First-principles data

tetragonal In4AsPN2 [P-42m] | DFT (LDA) | computed electronic band gap: 0.00 eV
trigonal GeSSe [P3m1], atomically thin sheet, 1-layer slab | LDA (VWN) | computed electronic band gap: 0.00 eV
monoclinic lutetium tantalum oxide (LuTaO4) [P2/c] | r2SCAN0 | computed electronic band gap: 7.09 eV
tetragonal hafnium zirconium nitride (HfZr5N8) [I-4] | HSE06@PBE | computed electronic band gap: 2.72 eV
rhombohedral Bi2Se3 [R-3m], atomically thin sheet, layer count 3 | DFT-HSE06 | computed electronic band gap: 0.79 eV [experiment: Bi2Se3 (tetradymite-type, 6 quintuple layers, R-3m): optical gap 0.5 eV (few layers, film, 6 layers, optical absorption)]
As2SSe2 [Cm], sheet, 1 layer | PBE+D3(BJ) | computed electronic band gap: 0.97 eV [experiment: bulk As2SSe2 (amorphous): optical gap 1.62 eV (298 K, photon energy where absorption coefficient is about 8 cm-1, optical transmission)]
trigonal indium gallium antimonide (InGaSb2) [P3m1], (11-20) facet, film thickness 6.7 Å | DFT-PBEsol | computed electronic band gap: 0.48 eV [experiment: bulk Ga0.5In0.5Sb (alloy, F-43m): band gap 0.43 eV]
rhombohedral MoSTe [R3m], atomically thin sheet, 1-layer slab | HSE06@PBE | computed electronic band gap: 1.68 eV
monoclinic indium gallium aluminum selenide (InGaAl2Se6) [Pm] | DFT-PBEsol | computed electronic band gap: 0.76 eV
orthorhombic Zn3Se2S [Imm2] | DFT-PBE | computed electronic band gap: 1.35 eV
rhombohedral iron nickel silicide (FeNiSi4) [R-3m] | DFT-PBE | computed electronic band gap: 0.00 eV
ZrO2 [P42/nmc] | DFT-r2SCAN | computed electronic band gap: 4.58 eV [experiment: band gap 5.8 eV (tetragonal)]
θ-Al2O3 [C2/m], (100) surface, 17.2 Å film | HSE06@PBE | computed electronic band gap: 6.18 eV [experiment: bulk Al2O3 (θ, C2/m): band gap 7.4 eV]
monoclinic Ga3AsP2 [Cc] | WC | computed electronic band gap: 1.30 eV
fluorite CdF2, (111) facet, film thickness 6.3 Å | HSE06@PBE | computed electronic band gap: 5.18 eV [experiment: bulk CdF2 (Fm-3m): band gap 8.0 eV (approximate)]
RbAuI3 [C2/m] | optB88-vdW | computed electronic band gap: 0.46 eV [experiment: band gap 1.11 eV (distorted double perovskite, monoclinic, powder absorption spectroscopy)]
Ge5Si [I-4m2] | PBE0@PBE | computed electronic band gap: 1.24 eV
BCT-ZnO | HSE06@PBE | computed electronic band gap: 2.57 eV [experiment: ZnO (wurtzite, P63mc): band gap 3.2 eV]
monoclinic scandium aluminum indium nitride (Sc8AlInN10) [P2/m] | HSE03 | computed electronic band gap: 1.12 eV
rhombohedral SnZnTeSe [R3m] | r2SCAN+rVV10 | computed electronic band gap: 0.34 eV
Fe-Co compound FeCo2, (001) slab, film thickness ca. 8 Å, {0001} surface in the underlying hexagonal setting, Mn substitution at the outermost Fe positions | DFT-PBEsol | computed electronic band gap: 0.00 eV
AlB2-type HfB2 [P6/mmm] | rev-vdW-DF2 | computed electronic band gap: 0.00 eV [experiment: band gap 0 eV (a metal, no gap)]
MgZnSe2 [R3m], (11-20) surface, 4.0 Å film | DFT (LDA) | computed electronic band gap: 2.66 eV
Sn4S3O, atomically thin sheet | DFT-HSE06 | computed electronic band gap: 2.23 eV